DFT results

At the GGA-PBEsol level, rhombohedral LiNdSe₂ in R3̄m (remark: doubtful: the run may have ended in a false, metastable or unconverged electronic or spin state) shows a calculated Eg of 0.0 eV.

According to HSE06+D3, MgGeO3 in P21/m (+3% uniaxial strain along [010]) has a calculated Eg of 4.9 eV. Experimentally, unstrained MgGeO3 (Pbca) has an optical gap of 5.68 eV (polycrystal, 295 K, diffuse reflectance).